1. HfMn3Pd12 [P4/mmm]: r²SCAN ΔHf -0.50 eV atom⁻¹
2. ScAl2CON [R-3m]: HSE06 volume 11.1 Å3/atom
3. BaSn2O5 [Pbam]: r²SCAN mass density 6.31 g/cc, energy relative to competing phases 58 meV per atom, cohesive energy of the solid 5.03 eV atom⁻¹
4. magnesium platinum oxide MgPtO3 [R3c]: harmonic phonons in HSE06 (as a correction to r2SCAN's) average phonon frequency (HSE06) 419 cm^-1, ZPE (HSE06) 77.9 meV per atom, HSE06 frequency of the lowest cell-doubling zone-boundary mode (imaginary modes shown as negative) 113 cm^-1, highest phonon wavenumber from the HSE06 hybrid functional 708 cm^-1, HSE06-calculated single-axis √⟨u²⟩ of O at T = 0 K 0.049 angstrom, ⟨F⟩_O (HSE06) 271 N/m
5. calcium selenogallate [I-4]: r2SCAN+rVV10 mass density 4.54 g/cc, energy relative to competing phases 53 meV per atom, cohesive energy of the solid 3.85 eV atom⁻¹ [experiment: CaGa2Se4 (BaIn2Se4 type, Fddd): density 4.68 g/cm³ (directly measured density)]
6. orthorhombic CaZrO3 [Pnma]: r²SCAN bulk elastic modulus 163 GPa [experiment: bulk modulus 154 GPa (high-pressure diffraction)]
7. Y3InTe2 [C2/m]: r2SCAN+rVV10 volume 29.5 Å3/atom
8. CuPt-ordered Ga0.5Al0.5As [R3m]: r2SCAN+rVV10 LTC in the direction of easiest heat flow at 300 K from the phonon Boltzmann equation at the r2SCAN level 46.19 W m⁻¹ K⁻¹